| compound | space group | case | functional | mean atomic volume [A^3/atom] | measured |
|---|---|---|---|---|---|
| CsRbS | P4₂/mmc | - | r2SCAN | 42.6 | - |
| CB₄Cl₆O | R3m | at 4.5 GPa | LDA | 16.2 | CB4Cl6O (R3m) at ambient pressure: volume = 22.69 Å³/atom (292 K, diffraction) |
| Ga₂Al₅P₄Bi₃ | R3m | - | PET-OMat-S (machine-learned potential) | 25.7 | - |
| MgAgCuIn | F4̄3m | - | OFR2 | 16.9 | - |
| TlInPBi | Cc | - | r²SCAN+D3(BJ) | 32.0 | - |
| Sb4BNAs4 | I-4 | - | HSE06 | 22.1 | - |
| ScHf₂Rh₃ | P4/mmm | - | TM | 16.8 | - |
| In5PAs2Sb2 | Imm2 | - | PBEsol | 30.0 | - |
| BaSr2BPO3 | P63mc | - | r²SCAN+D3(BJ) | 19.7 | - |
| SbNS₂Cl₆ | Immm | at 2 GPa | PET-OMat-S+D3(BJ) (machine-learned potential) | 22.9 | SbNS2Cl6 (Immm) at ambient pressure: volume = 26.22 Å³/atom (diffraction) |
| TaNbIn | I4mm | - | r²SCAN+SOC | 19.2 | - |
| CaLaNiCu | Amm2 | -1.5% uniaxial strain along [001] | r2SCAN | 23.1 | - |